Within PBE, NbTiN2 (niobium titanium nitride) (P-3m1) is found to have a density of states within about 0.4 eV of the Fermi level of 0.620 states/eV per atom.
Within PBEsol, IrPtCo2Si4 (iridium platinum cobalt silicide) (Pm) (m/n superlattice, m = 1, n = 1) is found to have a density of states within about 0.4 eV of the Fermi level of 0.353 states/eV per atom.
TiAu intermetallic (P-3m1) (m/n superlattice, m = 2, n = 2) was studied in LDA, where its density of states within about 0.4 eV of the Fermi level equals 0.871 states/eV per atom.
SrPd2AsP (I4mm) was studied in LDA, where its density of states within about 0.4 eV of the Fermi level equals 0.417 states/eV per atom.
W2VCrN4 (tungsten vanadium chromium nitride) (P2/m) (m/n superlattice, m = 1, n = 1) was studied in r2SCAN, where its density of states within about 0.4 eV of the Fermi level equals 0.517 states/eV per atom.
TaNbC2 (tantalum niobium carbide) (P-3m1) was studied in PBE, where its density of states within about 0.4 eV of the Fermi level equals 0.427 states/eV per atom.
HfNbCN (R3m) (2 + 2 superlattice) was studied in r2SCAN, where its density of states within about 0.4 eV of the Fermi level equals 0.305 states/eV per atom.
In the lab, PtFe (P4/mmm) shows an ordered moment of 2.8 μB (for Fe, by neutron diffraction, on a bulk sample). L10 PtFe was studied in LDA (VWN), where its density of states within about 0.4 eV of the Fermi level equals 0.854 states/eV per atom, its spin polarisation near the Fermi level equals -35.51 % and its largest spin moment on one atom equals 2.882 μB.
InAuB2C2 (P-3m1) was studied in r²SCAN+rVV10 (remark: doubtful: it relaxed to a cell whose proportions differ from the given one's by over 8%), where its density of states within about 0.4 eV of the Fermi level equals 0.216 states/eV per atom.
Within PBE, Be2YNbSi2 (beryllium yttrium niobium silicide) (P-3m1) is found to have a density of states within about 0.4 eV of the Fermi level of 0.242 states/eV per atom.
Au3CuSn4 (P2/m) was studied in LDA (VWN), where its density of states within about 0.4 eV of the Fermi level equals 0.356 states/eV per atom.
rock-salt titanium(III) nitride (Fm-3m) was studied in PBEsol, where its density of states within about 0.4 eV of the Fermi level equals 0.399 states/eV per atom.
Within PBE, YAgSn intermetallic (P63mc) is found to have a density of states within about 0.4 eV of the Fermi level of 0.221 states/eV per atom.
Within r2SCAN, HfZrCN (P3m1) (m/n superlattice, m = 1, n = 1) is found to have a density of states within about 0.4 eV of the Fermi level of 0.297 states/eV per atom.
ZrSnS2Te2 (P3m1) was studied in LDA, where its density of states within about 0.4 eV of the Fermi level equals 0.303 states/eV per atom.
CoIr intermetallic (P-6m2) (m/n superlattice, m = 3, n = 3) was studied in PBEsol, where its density of states within about 0.4 eV of the Fermi level equals 1.129 states/eV per atom, its spin polarisation near the Fermi level equals -12.71 %, its largest spin moment on one atom equals 1.700 μB, its Drude plasma energy (mean over directions) equals 6.247 eV, its Drude plasma energy (in the basal plane) equals 6.747 eV and its Drude plasma energy (along c) equals 5.103 eV.
Within r2SCAN, Ga2AlBN2As2 (Pm) (m/n superlattice, m = 1, n = 1) is found to have a density of states within about 0.4 eV of the Fermi level of 0.082 states/eV per atom.
platinum (P63/mmc) was studied in rSCAN, where its density of states within about 0.4 eV of the Fermi level equals 1.523 states/eV per atom.
Within PBE, Ta3Nb3Sb2 (R-3) (2 + 2 superlattice) is found to have a density of states within about 0.4 eV of the Fermi level of 0.523 states/eV per atom.
TiNbCo2Pt2Al2 (Pmmm) (m/n superlattice, m = 1, n = 1) was studied in LDA (remark: doubtful: the average over energy may be far from the value at the Fermi level itself, and can even change the other way), where its density of states within about 0.4 eV of the Fermi level equals 1.001 states/eV per atom.
Y2HfTiC8 (yttrium hafnium titanium carbide) (Pmmm) (m/n superlattice, m = 2, n = 2) was studied in PBE, where its density of states within about 0.4 eV of the Fermi level equals 0.233 states/eV per atom.
Fe2PtNi (P4/mmm) was studied in LDA, where its density of states within about 0.4 eV of the Fermi level equals 0.929 states/eV per atom, its spin polarisation near the Fermi level equals -14.82 % and its largest spin moment on one atom equals 2.609 μB.
In experiments on Cu (Fm-3m), the plasma energy is 8.76 eV (Drude fit to optical data). face-centered cubic copper was studied in PBE, where its density of states within about 0.4 eV of the Fermi level equals 0.303 states/eV per atom, its Drude plasma energy (mean over directions) equals 8.926 eV and its resistivity times mean free path, ρλ (mean over directions) equals 6.776 10⁻¹⁶ Ω m².
Within r²SCAN+D3(BJ), NbMoS4 (niobium molybdenum sulfide) (Cm) (remark: doubtful) is found to have a density of states within about 0.4 eV of the Fermi level of 0.408 states/eV per atom.
Within RPBE, Co2NiPtCu4 (P4mm) (1 + 1 superlattice) is found to have a density of states within about 0.4 eV of the Fermi level of 0.822 states/eV per atom, a spin polarisation near the Fermi level of -55.46 % and a largest spin moment on one atom of 1.822 μB.
Within PBE, Co3Ni3N2 (P321) (1 + 1 superlattice) is found to have a density of states within about 0.4 eV of the Fermi level of 0.995 states/eV per atom, a spin polarisation near the Fermi level of -27.53 % and a largest spin moment on one atom of 0.688 μB.
Within LDA, LaGe2 (P6/mmm) is found to have a density of states within about 0.4 eV of the Fermi level of 0.614 states/eV per atom.
Within PBE, MoGeSi (I4mm) is found to have a density of states within about 0.4 eV of the Fermi level of 0.194 states/eV per atom.
MnCoNi intermetallic (I4mm) was studied in LDA (remark: doubtful), where its density of states within about 0.4 eV of the Fermi level equals 1.456 states/eV per atom.
PtAu intermetallic (P4/mmm) (m/n superlattice, m = 1, n = 1) was studied in WC (remark: doubtful), where its density of states within about 0.4 eV of the Fermi level equals 0.816 states/eV per atom.
B2 MgLi (Pm-3m) was studied in PBE, where its density of states within about 0.4 eV of the Fermi level equals 0.411 states/eV per atom.
Within RPBE, EuCd2SbAs (P3m1) (m/n superlattice, m = 1, n = 1) (remark: doubtful) is found to have a density of states within about 0.4 eV of the Fermi level of 0.065 states/eV per atom and a spin polarisation near the Fermi level of 38.90 %.